| formula | space group | system | functional | result | experiment |
|---|---|---|---|---|---|
| HfTa2C2Si | P-3m1 | - | GGA-PBEsol | density 12.36 g/cm3; average nearest-neighbour interatomic distance 2.280 Å; unit cell dimension a 3.144 Å; unit-cell parameter c 9.298 Å; mean bond length between the Hf site and its 6 nearest neighbours 2.291 Å | - |
| TaNbP₂ | #174 | - | GGA-PBEsol | density 7.904 g/cm3; average nearest-neighbour interatomic distance 2.426 Å; unit cell dimension a 6.125 Å; unit-cell parameter c 6.515 Å; mean bond length between the P site and its 5 nearest neighbours 2.478 Å | - |
| BaSrHfTiO₆ | #131 | - | GGA-PBEsol | density 6.923 g/cm3; average nearest-neighbour interatomic distance 2.154 Å; unit cell dimension a 5.689 Å; unit-cell parameter c 8.111 Å; mean bond length between the Ti site and its 6 nearest neighbours 1.978 Å | - |
| YNi₂Si₂ | #139 | - | GGA-PBEsol | density 5.985 g/cm3; average nearest-neighbour interatomic distance 2.429 Å; unit cell dimension a 3.926 Å; unit-cell parameter c 9.449 Å; mean bond length between the Y site and its 16 nearest neighbours 3.049 Å | a = 3.963, c = 9.544 Å (powder X-ray diffraction) |
| In₄Ga₄P₅As₃ | #8 | Cm order with 58% unlike pairs | GGA-PBE | density 4.710 g/cm3; average nearest-neighbour interatomic distance 2.472 Å; unit cell dimension a 14.29 Å; unit-cell edge length b 8.226 Å; unit-cell parameter c 7.142 Å; β (conventional cell) 110.1 ° | - |
| Fe₃Ni₅ | #6 | - | GGA-PBEsol | density 8.946 g/cm3; average nearest-neighbour interatomic distance 2.446 Å; unit cell dimension a 4.274 Å; unit-cell edge length b 2.469 Å; unit-cell parameter c 8.240 Å; β (conventional cell) 100.3 ° | - |
| CsCl-type CsBr | #221 | - | GGA-PBEsol | density 4.609 g/cm3; average nearest-neighbour interatomic distance 3.679 Å; unit cell dimension a 4.248 Å; mean bond length between the Cs site and its 8 nearest neighbours 3.679 Å | density = 4.456 g/cm³ (CsCl structure), a = 4.29 Å (CsCl type (B2), 298 K) |
| MgHgTe₁₀ | #12 | - | GGA-PBEsol | density 6.559 g/cm3; average nearest-neighbour interatomic distance 2.838 Å; unit cell dimension a 10.88 Å; unit-cell edge length b 8.037 Å; unit-cell parameter c 8.999 Å; β (conventional cell) 105.1 ° | - |